Calculated properties

compound	space group	method	remark	result	measured
C14 Laves phase NbFe2	P63/mmc	LAK	-	total magnetic moment per atom 1.66 μB/atom	-
cubic Laves phase YIr2	-	rev-vdW-DF2	-	cell volume per atom 17.9 Å3/atom	volume 17.75 Å³/atom (diffraction)
caesium tin iodide (CsSnI3)	Pnma	DFT (PBE)	it relaxed far from the starting structure	cell volume per atom 48.6 Å3/atom	volume 43.59 Å³/atom (300 K, diffraction)
ruthenia (RuO2)	Pa-3	DFT (r2SCAN)	-	cell volume per atom 9.5 Å3/atom	RuO2 (P42/mnm): volume 10.45 Å³/atom (diffraction)